## CsScS2 (P63/mmc), -4.5% uniaxial strain along [1-100], other dimensions held
r2SCAN meta-GGA results
calculated band gap: 1.74 eV

## ScAlN2 (R3m)
HSE06 hybrid DFT results
calculated band gap: 4.18 eV

## Cd2MnTe3 (P63mc, hexagonal)
PBEsol+DMFT results
remark: not the ground state
calculated band gap: 1.23 eV

## rhombohedral MoS2, under 4 GPa
rev-vdW-DF2 results
volume: 16.7 Å³ per atom
expt.: MoS2 (R3m) at ambient pressure: volume 17.73 Å³/atom (diffraction)